FeInB2O6 [R-3, rhombohedral] was studied in r2SCAN+U shifted to the HSE06 gap, where its RI (long-wavelength limit) equals 1.90, its high-frequency dielectric constant equals 3.63, its n(589 nm) equals 1.95, its birefringence in the long-wavelength limit equals 0.088, its birefringence (λ = 589 nm) equals 0.096 and its V-number equals 25.
FeY7Br12 [P-1, triclinic] was studied in r2SCAN+rVV10 shifted to the HSE06 gap, where its RI (long-wavelength limit) equals 2.82, its high-frequency dielectric constant equals 7.95, its n(589 nm) equals 2.51, its birefringence in the long-wavelength limit equals 0.407, its birefringence (λ = 589 nm) equals 0.361 and its absorption threshold for vertical transitions at α = 1 μm⁻¹ equals 0.51 eV.
C8H8O [P21/c] was studied in r2SCAN+rVV10 shifted to the HSE06 gap, where its RI (long-wavelength limit) equals 1.74, its high-frequency dielectric constant equals 3.02, its n(589 nm) equals 1.78, its birefringence in the long-wavelength limit equals 0.293, its birefringence (λ = 589 nm) equals 0.335 and its V-number equals 24.
Sc2CuNaSe4 [Cmcm, orthorhombic] was studied in r2SCAN shifted to the HSE06 gap, where its RI (long-wavelength limit) equals 2.78, its high-frequency dielectric constant equals 7.75, its n(589 nm) equals 3.22, its birefringence in the long-wavelength limit equals 0.125, its birefringence (λ = 589 nm) equals 0.120 and its absorption threshold for vertical transitions at α = 1 μm⁻¹ equals 1.91 eV.
Within r2SCAN shifted to the HSE06 gap, Ba2La2Ge4O13 [C2/c] is found to have a RI (long-wavelength limit) of 1.81, a high-frequency dielectric constant of 3.27, a n(589 nm) of 1.83, a birefringence in the long-wavelength limit of 0.030, a birefringence (λ = 589 nm) of 0.031 and a V-number of 49.
C16H14Cl2O3 [P21, monoclinic] was studied in r2SCAN+rVV10 shifted to the HSE06 gap, where its RI (long-wavelength limit) equals 1.84, its high-frequency dielectric constant equals 3.37, its n(589 nm) equals 1.90, its birefringence in the long-wavelength limit equals 0.372, its birefringence (λ = 589 nm) equals 0.450 and its V-number equals 15.
Within r2SCAN shifted to the HSE06 gap, MoHfMgO6 [P42nm, tetragonal] is found to have a RI (long-wavelength limit) of 2.31, a high-frequency dielectric constant of 5.35, a n(589 nm) of 2.44, a birefringence in the long-wavelength limit of 0.075, a birefringence (λ = 589 nm) of 0.068 and a V-number of 13.
Within r2SCAN shifted to the HSE06 gap, AlLaO3 [Imma, orthorhombic] is found to have a RI (long-wavelength limit) of 2.03, a high-frequency dielectric constant of 4.10, a n(589 nm) of 2.06, a birefringence in the long-wavelength limit of 0.014, a birefringence (λ = 589 nm) of 0.015 and a V-number of 45. In experiments on AlLaO3 (R-3c), the refractive index is 2 (at 1240 nm, spectroscopic ellipsometry). In experiments on AlLaO3 (phase not stated), the electronic permittivity is 4.
Within r2SCAN shifted to the HSE06 gap, Zn3AcN3 [P63/m, hexagonal] is found to have a RI (long-wavelength limit) of 2.49, a high-frequency dielectric constant of 6.21, a n(589 nm) of 2.62, a birefringence in the long-wavelength limit of 0.161, a birefringence (λ = 589 nm) of 0.029 and an absorption threshold for vertical transitions at α = 1 μm⁻¹ of 1.55 eV.
WZrBaO6 [P-31c, trigonal] was studied in r2SCAN shifted to the HSE06 gap, where its RI (long-wavelength limit) equals 1.97, its high-frequency dielectric constant equals 3.89, its n(589 nm) equals 2.02, its birefringence in the long-wavelength limit equals 0.071, its birefringence (λ = 589 nm) equals 0.078 and its V-number equals 30.
Within r2SCAN shifted to the HSE06 gap, Cd2GeP4 [Pnma, orthorhombic] is found to have a RI (long-wavelength limit) of 3.25, a high-frequency dielectric constant of 10.5, a n(589 nm) of 3.66, a birefringence in the long-wavelength limit of 0.154, a birefringence (λ = 589 nm) of 0.590 and an absorption threshold for vertical transitions at α = 1 μm⁻¹ of 1.65 eV.
Within r2SCAN shifted to the HSE06 gap, ScSeO3Br [Pnma, orthorhombic] is found to have a RI (long-wavelength limit) of 1.97, a high-frequency dielectric constant of 3.89, a n(589 nm) of 2.02, a birefringence in the long-wavelength limit of 0.091, a birefringence (λ = 589 nm) of 0.100 and a V-number of 27.
CaFe2O4 [Pmmn] was studied in r2SCAN+U shifted to the HSE06 gap, where its RI (long-wavelength limit) equals 2.03, its high-frequency dielectric constant equals 4.12, its n(589 nm) equals 2.11, its birefringence in the long-wavelength limit equals 0.121, its birefringence (λ = 589 nm) equals 0.152 and its absorption threshold for vertical transitions at α = 1 μm⁻¹ equals 3.74 eV.
InCsBr3 [P-1, triclinic] was studied in r2SCAN+rVV10 shifted to the HSE06 gap, where its RI (long-wavelength limit) equals 1.81, its high-frequency dielectric constant equals 3.28, its n(589 nm) equals 1.88, its birefringence in the long-wavelength limit equals 0.072, its birefringence (λ = 589 nm) equals 0.114 and its V-number equals 16.
Within r2SCAN+U shifted to the HSE06 gap, Mo2O2(PO4)(P2O7) [P-1] is found to have a RI (long-wavelength limit) of 1.89, a high-frequency dielectric constant of 3.58, a n(589 nm) of 2.02, a birefringence in the long-wavelength limit of 0.108, a birefringence (λ = 589 nm) of 0.110 and an absorption threshold for vertical transitions at α = 1 μm⁻¹ of 2.24 eV.
Within r2SCAN+U+rVV10 shifted to the HSE06 gap, VMgRbCl6 [C2, monoclinic] is found to have a RI (long-wavelength limit) of 1.68, a high-frequency dielectric constant of 2.82, a n(589 nm) of 1.71, a birefringence in the long-wavelength limit of 0.016, a birefringence (λ = 589 nm) of 0.021 and a V-number of 29.
Within r2SCAN shifted to the HSE06 gap, Ag3Sc(PO4)2 [C2/m] is found to have a RI (long-wavelength limit) of 1.88, a high-frequency dielectric constant of 3.52, a n(589 nm) of 1.91, a birefringence in the long-wavelength limit of 0.044, a birefringence (λ = 589 nm) of 0.050 and a V-number of 36.
Within r2SCAN shifted to the HSE06 gap + SOC, Rb8I3BrCl4 [R-3m, rhombohedral] is found to have a RI (long-wavelength limit) of 1.63, a high-frequency dielectric constant of 2.64, a n(589 nm) of 1.65, a birefringence in the long-wavelength limit of 0.006, a birefringence (λ = 589 nm) of 0.006 and a V-number of 34.
NbBa2N3 [C2/c, monoclinic] was studied in r2SCAN shifted to the HSE06 gap, where its RI (long-wavelength limit) equals 2.42, its high-frequency dielectric constant equals 5.88, its n(589 nm) equals 2.58, its birefringence in the long-wavelength limit equals 0.077, its birefringence (λ = 589 nm) equals 0.085 and its V-number equals 11.
MgBa2AsP [Cmc21, orthorhombic] was studied in r2SCAN+rVV10 shifted to the HSE06 gap, where its RI (long-wavelength limit) equals 2.80, its high-frequency dielectric constant equals 7.86, its n(589 nm) equals 3.39, its birefringence in the long-wavelength limit equals 0.088, its birefringence (λ = 589 nm) equals 0.127 and its absorption threshold for vertical transitions at α = 1 μm⁻¹ equals 1.64 eV.
Within r2SCAN shifted to the HSE06 gap + SOC, Fr2NaBiBr6 [Fm-3m] is found to have a RI (long-wavelength limit) of 1.97, a high-frequency dielectric constant of 3.89, a n(589 nm) of 2.08, a V-number of 10, an absorption threshold for vertical transitions at α = 1 μm⁻¹ of 3.35 eV and a computed excess of the optical onset over the energy gap of 0.27 eV.
AuICl6 [P-1, triclinic] was studied in r2SCAN+rVV10 shifted to the HSE06 gap, where its RI (long-wavelength limit) equals 2.38, its high-frequency dielectric constant equals 5.66, its n(589 nm) equals 2.92, its birefringence in the long-wavelength limit equals 0.538, its birefringence (λ = 589 nm) equals 1.184 and its absorption threshold for vertical transitions at α = 1 μm⁻¹ equals 1.88 eV.
PaPm2Cs2Se6 [C2/m, monoclinic] was studied in r2SCAN+rVV10 shifted to the HSE06 gap, where its RI (long-wavelength limit) equals 2.17, its high-frequency dielectric constant equals 4.70, its n(589 nm) equals 2.39, its birefringence in the long-wavelength limit equals 0.152, its birefringence (λ = 589 nm) equals 0.347 and its absorption threshold for vertical transitions at α = 1 μm⁻¹ equals 2.09 eV.
Within r2SCAN+rVV10 shifted to the HSE06 gap, SnCa5Br12 [C2/m, monoclinic] is found to have a RI (long-wavelength limit) of 1.88, a high-frequency dielectric constant of 3.52, a n(589 nm) of 1.93, a birefringence in the long-wavelength limit of 0.051, a birefringence (λ = 589 nm) of 0.056 and a V-number of 22.
OsRuTiGe [F-43m, cubic] was studied in r2SCAN shifted to the HSE06 gap, where its RI (long-wavelength limit) equals 4.70, its high-frequency dielectric constant equals 22.1, its n(589 nm) equals 5.70, its absorption threshold for vertical transitions at α = 1 μm⁻¹ equals 1.28 eV, its computed excess of the optical onset over the energy gap equals 0.59 eV and its absorption threshold for vertical transitions at α = 10 μm⁻¹ equals 2.07 eV.
Within r2SCAN+rVV10 shifted to the HSE06 gap, HgNa2Te2 [Ibam, orthorhombic] is found to have a RI (long-wavelength limit) of 2.74, a high-frequency dielectric constant of 7.48, a n(589 nm) of 3.53, a birefringence in the long-wavelength limit of 0.161, a birefringence (λ = 589 nm) of 0.395 and an absorption threshold for vertical transitions at α = 1 μm⁻¹ of 1.80 eV.
LiNaGeSe3 [Cmcm, orthorhombic] was studied in r2SCAN+rVV10 shifted to the HSE06 gap, where its RI (long-wavelength limit) equals 2.44, its high-frequency dielectric constant equals 5.94, its n(589 nm) equals 2.56, its birefringence in the long-wavelength limit equals 0.015, its birefringence (λ = 589 nm) equals 0.442 and its absorption threshold for vertical transitions at α = 1 μm⁻¹ equals 1.36 eV.
CeBaP2 [R-3m, rhombohedral] was studied in r2SCAN+rVV10 shifted to the HSE06 gap, where its RI (long-wavelength limit) equals 3.56, its high-frequency dielectric constant equals 12.7, its n(589 nm) equals 3.30, its birefringence in the long-wavelength limit equals 0.332, its birefringence (λ = 589 nm) equals 0.224 and its absorption threshold for vertical transitions at α = 1 μm⁻¹ equals 1.22 eV.
CsMgScSe3 [P21/m] was studied in r2SCAN+rVV10 shifted to the HSE06 gap, where its RI (long-wavelength limit) equals 2.23, its high-frequency dielectric constant equals 4.97, its n(589 nm) equals 2.38, its birefringence in the long-wavelength limit equals 0.119, its birefringence (λ = 589 nm) equals 0.173 and its V-number equals 10.
Within r2SCAN+rVV10 shifted to the HSE06 gap, KLaSe4 [P4/nbm] is found to have a RI (long-wavelength limit) of 2.53, a high-frequency dielectric constant of 6.40, a n(589 nm) of 2.78, a birefringence in the long-wavelength limit of 0.486, a birefringence (λ = 589 nm) of 0.661 and an absorption threshold for vertical transitions at α = 1 μm⁻¹ of 2.38 eV.
K3CdF7 [Cm] was studied in r2SCAN shifted to the HSE06 gap, where its RI (long-wavelength limit) equals 1.45, its high-frequency dielectric constant equals 2.11, its n(589 nm) equals 1.48, its birefringence in the long-wavelength limit equals 0.213, its birefringence (λ = 589 nm) equals 0.258 and its absorption threshold for vertical transitions at α = 1 μm⁻¹ equals 2.74 eV.
C17H15NO4 [P1, triclinic] was studied in r2SCAN+rVV10 shifted to the HSE06 gap, where its RI (long-wavelength limit) equals 1.81, its high-frequency dielectric constant equals 3.29, its n(589 nm) equals 1.88, its birefringence in the long-wavelength limit equals 0.389, its birefringence (λ = 589 nm) equals 0.468 and its V-number equals 15.